Computed values

[PBE+U+D3] LaCuOSe(100) surface (P4/nmm, tetragonal), thickness t = 6.0 Å (remark: doubtful: it includes the strain energy of another functional's geometry): γ_surf = 1.23 J/m²
[DFT (LDA)] Hf4SnGeSi2O16 (P-4m2, tetragonal) (remark: doubtful: it includes the strain energy of another functional's geometry): mixing enthalpy with respect to I-4m2 Hf2SnSiO8 and I-4m2 Hf2GeSiO8 = 2.416 meV/atom
[HSE06@PBE] rhombohedral B4C (R-3m): calculated widest DOS gap near the Fermi level E_F = 2.642 eV, calculated energy of the lowest unoccupied state relative to the highest occupied state = 2.642 eV; vs experimental value: band gap = 2.1 eV (rhombohedral, 298 K, listed as direct)
[DFT-PBE] PdSe2 (Pa-3): lattice constant a = 6.268 Å, crystallographic density D_x = 7.130 g/cm3, ⟨d_NN⟩ = 2.500 Å, closest atom–atom distance = 2.436 Å; vs experimental value: PdSe2 (distorted pyrite-type orthorhombic, Pbca): density = 6.77 g/cm³
[PET-OMat-S (machine-learned potential)] Sc4Al3Ru intermetallic (Im-3m, cubic): E_form = -0.50 eV/atom
[DFT-r2SCAN] Cu3Au-type Au3Li, Pd replacing Li (Pd_Li), dopant: Pd, 12.5%: lattice constant a = 4.034 Å, ⟨d_NN⟩ (dopant site, 12-fold coordination) = 2.874 Å, volumetric strain based on volume per atom = 0.755 %
[DFT-PBEsol] AgCuBr2 (silver copper bromide) (R3m, rhombohedral), (11-20) surface plane, thickness t = 8.4 Å (remark: doubtful: it includes the strain energy of another functional's geometry): γ_surf = 0.07 J/m²
[DFT-PBEsol] CoB (Pnma), (001) surface, 5.8 Å film: Fermi-level density of states = 0.839 states/eV per atom
[optB88-vdW] SnSSe (P3m1), sheet, 1 layer (remark: doubtful): ionization potential (IP) = 6.62 eV
[DFT-PBE] LaFe4Sb12 (lanthanum iron antimonide) (Im-3, cubic): lattice constant a = 9.190 Å; vs experimental value: a = 9.139 Å (filled skutterudite)
[DFT (LDA)] 1T-VTe2 (P-3m1), sheet, 3 layers (remark: doubtful): work function = 4.80 eV; vs experimental value: VTe2 (P-3m1): work function = 4.7 eV (film, 1 layer, (001) face, 300 K, synchrotron photoemission)
[r2SCAN+D3(BJ)] WMo3S6Se2 (Cm), Ta substituting for Mo (site 3 of 3), 1 in 6: substitution energy E_sub = -0.50 eV
[rSCAN] Hf2S (hafnium sulfide) (P6_3/mmc, hexagonal) (remark: doubtful): DOS near E_F (about ±0.4 eV) = 0.385 states/eV per atom
[DFT-r2SCAN] Si5C (I-4m2), B substituting for C, 1 in 5 (remark: doubtful): DOS near E_F (about ±0.4 eV) = 0.131 states/eV per atom
[DFT-PBEsol] NiSi, (001) film, about 9 Å thick, with Pt for the outermost Ni: DOS near E_F (about ±0.2 eV) = 0.322 states/eV per atom
[DFT-r2SCAN] In2Ga3Sb5 (Imm2), (100) surface, 6.7 Å film: γ_surf = 0.53 J/m²